First-principles data

[HSE06] Mg6IrRh2Cu3 [C2/m], at 6 GPa: calculated bandgap = 0.00 eV
[HSE06] In7P2Sb5 [R3m]: calculated bandgap = 0.00 eV
[OFR2] Ba2Zn3S5 [Cmmm]: atomic volume = 24.5 Å^3/atom
[r2SCAN] PbSiP2 [I-42d], on the lattice of CdSiP2: mean nearest-neighbor separation = 2.295 Å, mean distance d_avg of the 4 nearest atoms from the Pb site = 2.705 Å
[DD-r2SCANH] tetragonal calcium tungstate, +1.5% shear strain between [001] and [110]: calculated minimum vertical band gap = 7.024 eV
[HISS] NbTa2Mo3 [Amm2]: DOS near EF (about ±0.2 eV) = 0.576 states/eV per atom
[PET-OMAD-S (machine-learned potential)] Ru2AuAl3 [Cmmm]: atomic volume = 13.7 Å^3/atom
[r2SCAN] TaCu2In [Fm-3m], +3% biaxial strain in the (110) plane, other dimensions held: mean nearest-neighbor separation = 2.733 Å, minimum first-shell distance around Cu = 2.732 Å, first-shell Cu bond distance (max.) = 2.789 Å
[PBEsol] Cd2HgMgS4 [Pmm2]: minimum optical phonon frequency ω_min at the Γ point (imaginary modes negative) = 32.06 cm^-1
[PBEsol] CsLi2Sb [R-3m] (remark: doubtful): static dielectric constant κ = 13.8
[r2SCAN] L21 CrCo2Al, +2% biaxial strain in the (001) plane: atomic volume = 11.6 Å^3/atom
[WC] zinc silicon arsenide [R3m], -1% biaxial strain in the (11-20) plane: calculated bandgap = 0.00 eV; vs measured: unstrained ZnSiAs2 (chalcopyrite, I-42d): band gap 1.74 eV (300 K)
[r2SCAN] MgTi4InN2 [P-6m2]: ΔHf = -1.12 eV atom⁻¹
[PBEsol] ordered Cd0.2Zn0.8Te [P3m1]: C13 = 27.64 GPa, C33 = 94.96 GPa, C44 = 17.06 GPa, Poisson's ratio from the Hill-averaged bulk and shear moduli = 0.309, longitudinal sound velocity vl (polycrystalline) = 3.612 km/s, isotropic aggregate VS = 1.899 km/s
[PBEsol] V2O [P-3m1] (remark: without LO-TO splitting): highest phonon wavenumber at q = 0 (without LO–TO splitting) = 500 cm^-1
[r2SCAN] HfRh2Ni [P4/mmm]: mass density = 12.88 g/cc, mean nearest-neighbor separation = 2.702 Å, unit cell dimension a = 3.915 Å, cell length c = 3.726 Å, mean distance d_avg of the 12 nearest atoms from the Hf site = 2.724 Å
[HSE06] CdP2 [P63/mmc]: atomic volume = 22.3 Å^3/atom; vs measured: CdP2 (Pna21): volume 23.07 Å³/atom (diffraction)
[optB88-vdW] B2PSb [R3m], +2% uniaxial strain along [11-20]: strain energy = 4.374 meV/atom, uniaxial stress (tension positive) = 4.597 GPa
[HSE06] Sc3Y2GaN6 [P-6m2]: calculated minimum vertical band gap = 2.367 eV
[PBE0] PbSiO4 [I-4]: calculated bandgap = 4.35 eV
[r2SCAN+D3(BJ)] P2SSe2 [C2/m] (remark: doubtful): me* = 0.32 m0
[HSEsol] ZrNi2Si2 [I4/mmm]: minimum optical phonon frequency ω_min at the Γ point (imaginary modes negative) = 178.4 cm^-1
[PET-OMat-S (machine-learned potential)] Ti4WCu3 [P4/mmm]: ΔHf = -0.06 eV atom⁻¹
[PBEsol] HfCo2B2 [I4/mmm]: DOS near EF (about ±0.2 eV) = 0.387 states/eV per atom, arithmetic mean of the Voigt and Reuss shear moduli = 179.1 GPa, Young's modulus (Voigt–Reuss–Hill average) = 439.2 GPa, C11 = 454.4 GPa, C12 = 188.2 GPa, C13 = 171.0 GPa
[PBEsol] nickel metaphosphate [C2/m], on the lattice of NiV2O6: total magnetic moment per atom = 0.22 μB/atom
[HSE06] HfZr2In9 [Fmmm]: DOS near EF (about ±0.4 eV) = 0.297 states/eV per atom, maximum zone-centre phonon frequency ω_max of the modelled cell = 195.5 cm^-1, energy relative to the composition-weighted average of ZrIn3 and HfIn3 in their I4/mmm forms = -0.474 meV/atom
[r2SCAN+D3(BJ)] HfTe2 [C2/m]: atomic volume = 30.8 Å^3/atom
[HSE06+D3(BJ)] hexagonal Sb2Te, +3% biaxial strain in the (0001) plane: strain energy = 14.51 meV/atom, average in-plane stress (tensile positive) = 2.576 GPa
[r2SCAN] ZrCu2Ge [P63/mmc]: atomic volume = 15.1 Å^3/atom
[PBEsol] VPd2Cu [P4/mmm]: atomic volume = 13.3 Å^3/atom
[r2SCAN+D3(BJ)] Hf2PtS4Se2 [C2/m]: atomic volume = 22.3 Å^3/atom
[SOGGA] ScHfRuNi [F-43m]: DOS near EF (about ±0.2 eV) = 0.673 states/eV per atom, mean Fermi velocity ⟨vF⟩ = 4.491 10⁵ m/s